DFT results

When Ga2 Mn2 Se5 (space group P-3m1) is calculated with MS0 (remark: not the ground state), the total magnetic moment per atom is 1.11 μB/atom.
We ran GGA-PBEsol on a neutral Ag vacancy defect (VAg) in Ag1 C2 K1 (space group P4/mmm) (32-atom cell, chemical potentials of the pure elements) and found that its formation energy is 3.24 eV.
We ran r²SCAN on O4 Ti1 V1 (space group P2_12_12_1) and found that its maximum local spin moment is 0.825 μB and its TiO2–VO2 mixing energy (Pbca endmembers as reference) is 13.48 meV/atom.
We ran r²SCAN on the (100) surface of Fe1 Ge1 Rh2 (space group I4/mmm) (thickness t = 4.0 Å) and found that its DOS near EF (about ±0.2 eV) is 0.794 states/eV per atom, its spin polarisation of the electronic states near the Fermi level is -36.15 % and its maximum local spin moment is 3.486 μB.
We ran MGGAC on Ru1 Si3 Sr1 (space group I4mm) and found that its calculated Eg is 0.00 eV.
We ran HISS on a 2D slab of germanium monosulfide (GeS) (space group P6_3mc) (2-layer slab) (remark: doubtful) and found that its electron affinity (EA) is 5.13 eV. When GeS (Pnma) is measured, the electron affinity is 4.11 eV (photoemission ionisation energy minus band gap).
When Co substituting for Si (site 4 of 5) in SiC (space group P3m1) (1 in 20) is calculated with MACE-MPA-0 (machine-learned potential), the substitutional energy is 3.04 eV.
We ran HSE on neutral antisite Sn on the Mo sublattice (SnMo) in Mo1 Sn5 (space group I4/mcm) (24 atoms per supercell) and found that its DOS near EF (about ±0.4 eV) is 0.364 states/eV per atom.
We ran r²SCAN on Ta5 W1 (space group P4/mmm) and found that its mean atomic volume is 17.6 A^3/atom.
We ran SG4 on a neutral In vacancy defect (VIn) in In1 Ir2 Sc4 (space group R-3m) (49-atom cell, chemical potentials of the pure elements) (remark: doubtful: it includes the strain energy of another functional's geometry) and found that its formation energy is 1.51 eV.
When the (100) surface of Ir1 Ti4 Zr1 (space group C2/m) (thickness t = 8.1 Å) is calculated with HSE03, the WF is 3.49 eV.
When a sheet of CoSeBr (space group Pmmn) (1 layer) is calculated with HSE, the maximum local spin moment is 0.008 μB.
We ran r²SCAN on Hf substituting for Zr (HfZr) in K2 Se4 Sn1 Zr1 (space group P2/m) (1/4 substitution) and found that its a-axis length is 7.377 Å, its cell length b is 4.099 Å, its unit-cell edge length c is 7.826 Å, its mean dopant–neighbour distance over the 6 closest atoms is 2.717 Å and its lattice volume change on a per-atom basis is -0.202 %.
When Cd1 Na1 O2 Rb1 (space group C2/c) is calculated with r²SCAN, the mh* (harmonic average over directions) is 1.408 m₀.
When a neutral Si vacancy (site 2 of 2) in BaSr2Mn2Si4O14 (space group C2) (46-atom cell, from the pure elements) is calculated with GGA-PBEsol, the formation energy is 9.05 eV.
When the (11-20) surface of B4 Ta1 V1 (space group P6/mmm) (thickness t = 9.1 Å) is calculated with HSE12s, the calculated Eg is 0.00 eV.